| Crystal | Space group | System | Theory | Volume [Å³/atom] | experiment |
|---|---|---|---|---|---|
| ordered Ge1.5Si1.5N4 | P-6, no. 174 | biaxially strained by +1.5% in the (0001) plane | optB88-vdW | 11.9 | - |
| HfVAsP | Imm2, no. 44 | - | GGA-PBE | 16.9 | - |
| Mn3Co20B6 | Fm-3m | - | GGA-PBE | 9.8 | - |
| hexagonal-diamond Ge | P63/mmc, no. 194 | at 1.5 GPa | GFN1-xTB (tight binding) | 23.9 | Ge (Fd-3m) at ambient pressure: volume 22.63 Å³/atom (diffraction) |